Simulation summary

We ran DFT-PBE on hexagonal Mn<sub>5</sub>Si<sub>3</sub> (space group P6<sub>3</sub>/mcm) (+3% biaxial strain in the (0001) plane, other dimensions held) and found that its calculated band gap is 0.00 eV. In experiments on unstrained Mn5Si3 (P63/mcm), the band gap is 0 eV (metallic, no gap).
We ran DFT (LDA) on trigonal ZrCr<sub>2</sub>MoN<sub>4</sub> (space group P-3m1) (P3m1 order with 25% unlike pairs) and found that its calculated band gap is 0.00 eV.
We ran DFT (LDA) on tetragonal BST50 (space group P4mm) and found that its calculated band gap is 1.76 eV. In experiments on BaSrTi2O6 (alloy, Pm-3m), the band gap is 3.46 eV (film, optical absorption edge).
We ran WC on CuInSe2 (space group I-42d) (on the lattice of CuGaSe2) and found that its calculated band gap is 0.00 eV. In the lab, unstrained CuInSe2 (chalcopyrite, I-42d) shows a band gap of 1.01 eV (quoted experimental gap-composition relation).
We ran PW91 on alpha-cristobalite-like carbon dioxide and found that its calculated band gap is 6.37 eV.
We ran GW (G₀W₀@PBE) on tetragonal hafnium oxide and found that its calculated band gap is 6.30 eV. In experiments on HfO2 (phase not stated), the band gap is 5.68 eV.
We ran DFT-r2SCAN on cubic MgHgIn<sub>4</sub>S<sub>8</sub> (space group F-43m) (+4.5% biaxial strain in the (110) plane) and found that its calculated band gap is 0.79 eV.
We ran DFT-PBE on tetragonal GeY<sub>2</sub>S<sub>4</sub> (space group I-4m2) (+2.25% uniaxial strain along [001], other dimensions held) and found that its calculated band gap is 1.18 eV.
When triclinic Be<sub>2</sub>ZnCd<sub>3</sub>S<sub>6</sub> (space group P1) is calculated with HSE06@PBE, the calculated band gap is 3.05 eV.
We ran DFT (LDA) on tetragonal selenium dioxide (space group P4<sub>2</sub>/mnm) and found that its calculated band gap is 0.00 eV.
When θ-alumina (+1.6% uniaxial strain along [010]) is calculated with HSE06@PBE, the calculated band gap is 6.62 eV. In the lab, unstrained Al2O3 (θ, C2/m) shows a band gap of 7.4 eV.
We ran vdW-DF2 on ZrTiSi4 (space group F222) (+3.38% shear strain between [010] and [100]) and found that its calculated band gap is 0.00 eV.
When CoPt3Cu3 (space group Imm2) (+2.25% biaxial strain in the (001) plane, other dimensions held) is calculated with DFT-PBE, the calculated band gap is 0.00 eV.
We ran DFT-PBEsol on TaNbO5 (space group Pmc21) (-2.25% biaxial strain in the (001) plane, other dimensions held) and found that its calculated band gap is 2.79 eV.
We ran GLLB-SC on monoclinic Zr<sub>3</sub>Ge<sub>3</sub>N<sub>8</sub> (space group C2) (+1% biaxial strain in the (100) plane, other dimensions held) and found that its calculated band gap is 3.42 eV.
When a 2D slab of MoSSe (-2% biaxial strain in its plane) is calculated with GFN1-xTB (tight binding), the calculated band gap is 1.58 eV.